Calculated properties

Na5(N3)Cl4 (C2/m) | DFT-r2SCAN | E$_{form}$: -1.4 eV atom⁻¹
Cu3I2Cl (C2/m) | DFT-r2SCAN | net magnetic moment μ: 0.0 Bohr magnetons per atom
lithium magnesium chloride LiMgCl$_3$ (#148) | r2SCAN+rVV10 | volumetric mass density: 2.32 g/cm^3 | atomisation energy per atom: 3.65 eV atom⁻¹
ZrSb (P213) | DFT-r2SCAN | computed electronic band gap: 0.0 eV
hafnium tin oxide HfSnO$_3$ (#148), (0001) surface plane | vdW-DF-cx | specific surface energy: 0.1 J/m²
rock-salt ScSb | BEEF-vdW, for its lowest face | E$_{surf}$: 0.57 J/m² | electron work function: 4.43 eV
AuTh$_2$N$_2$H (#160) | r2SCAN+rVV10 | E$_{form}$: -1.3 eV atom⁻¹
intermetallic Tb$_2$ThAl$_6$ (#141), H in an interstitial position (H$_\text{i}$) | DFT-r2SCAN (remark: 4f moments left out) | interstitial hydrogen binding energy: -0.18 eV | volume occupied by a single inserted H atom: 3.0 Å³ | H-induced change in net cell magnetic moment (one atom added): 0.00 μB
lead tantalum fluoride PbTaF$_7$ (#2) | DFT-r2SCAN | net magnetic moment μ: 0.0 Bohr magnetons per atom
Si: silicon with 1 C, 1 O and 2 Si added, structure 3635af | PBEsol | energy relative to the starting structure: 1.38 eV
wurtzite CuI | DFT-HSE06 | computed electronic band gap: 2.7 eV; vs experiment: CuI (F-43m): band gap 2.95 eV (298 K)
copper aluminum iodide CuAlI$_4$ (#82) | DFT-HSE06 | computed electronic band gap: 3.9 eV
maricite-type AgMgVO$_4$ | r2SCANh | net magnetic moment μ: 0.0 Bohr magnetons per atom
HfO2: monoclinic HfO2 with 1 Al and 1 N added, and 1 Hf and 2 O removed, in charge state −2, structure 78f0c5 | PBEsol | energy relative to the starting structure: -0.33 eV
PrIr₃B₂ (P6/mmm), H interstitial defect (Hᵢ) | DFT-r2SCAN (remark: 4f moments left out) | interstitial hydrogen binding energy: -0.77 eV | volume occupied by a single inserted H atom: 5.1 Å³ | H-induced change in net cell magnetic moment (one atom added): 0.00 μB
RbKPtGe (P3m1) | r2SCAN+rVV10 | computed electronic band gap: 0.0 eV
Cu(111) (T = 400 °C, p = 100 Pa) | RPBE | minimum energy change for swapping with a second-layer atom: 0.00 eV | E$_a$(O + H): 1.06 eV
intermetallic BaLa$_4$Y$_5$ (#164) | DFT-PBE | volumetric mass density: 5.25 g/cm^3 | signed distance to the hull of all other phases (positive above): 39 meV per atom | atomisation energy per atom: 3.94 eV atom⁻¹ | D(E$_F$): 1.42 per eV per atom
lanthanum iodide LaI$_2$ (#139) | r2SCAN+rVV10 | E$_{form}$: -1.6 eV atom⁻¹
Ba$_3$Dy$_2$O$_5$Cl$_2$ (#139) | DFT-r2SCAN (remark: 4f levels left out) | computed electronic band gap: 4.1 eV
Ga$_3$InAs$_4$ at a strain of +1.5% | golden rule with model ε(q) on k·p from HSE with spin-orbit coupling, exact exchange interpolated by composition | base-10 logarithm of the direct hole Auger coefficient: -28.03 cm⁶/s
Al$_{18}$Ga$_{30}$N$_{48}$:Ge at a strain of +1% | HSE (32% exact exchange) | formation energy relative to the unstrained binary compounds: 6 meV per cation
SrCa(O$_2$)$_2$ (#5) | DFT-r2SCAN | net magnetic moment μ: 0.0 Bohr magnetons per atom
AgPb$_4$O$_4$Cl (#85) | r2SCAN+rVV10 | E$_{form}$: -1.2 eV atom⁻¹
lanthanum ruthenium germanide La$_2$Ru$_2$Ge (#71), (001) surface plane | DFT-r2SCAN | vacuum work function: 2.1 eV
Cu/Pd(100) (ε = −2%, T = 405 K, F = 0.02 ML/s) | PBE hop and exchange barriers with kinetic Monte Carlo | atoms entering the seed layer via the exchange mechanism: 0.1 %
wurtzite MgS | r2SCAN+U, scaled to measurement | r2SCAN+U-derived photon energy of Mn(II) emission: 2.37 eV
H|Ge1Si2|Br at −1% strain with 20×10¹² holes per cm² | LDA (rigid bands) | Stark contribution to the band-gap shift: 49 meV | capacitance equivalent thickness: 1.70 nm
NpOSe (P4/nmm) | PET-OMat, harmonic, on a structure that the potential relaxed and DFT didn't | frequency of the softest zone-centre optic mode with a machine-learning interatomic potential (negative when imaginary): 69 cm^-1 | highest Γ-point phonon frequency without LO-TO splitting (machine-learning potential): 433 cm^-1 | MLIP-predicted frequency of the softest cell-doubling mode (negative for an unstable mode): 39 cm^-1 | wavenumber of the largest imaginary mode from a machine-learned force field (written as negative, 0 if absent): 0 cm^-1 | maximum phonon frequency (machine-learning potential): 469 cm^-1 | ⟨ω$_{ph}$⟩ (ML potential): 189 cm^-1
intermetallic Hf$_4$IrTl(001) slab (#123) | DFT-r2SCAN | vacuum work function: 4.3 eV
α-NaMnO$_2$ (#12) | r2SCAN+U | volume per atom: 11 Å³ per atom; vs experiment: volume 10.70 Å³/atom (diffraction)
PrThAl4 (P6/mmm) | DFT-r2SCAN (remark: 4f levels left out) | computed electronic band gap: 0.0 eV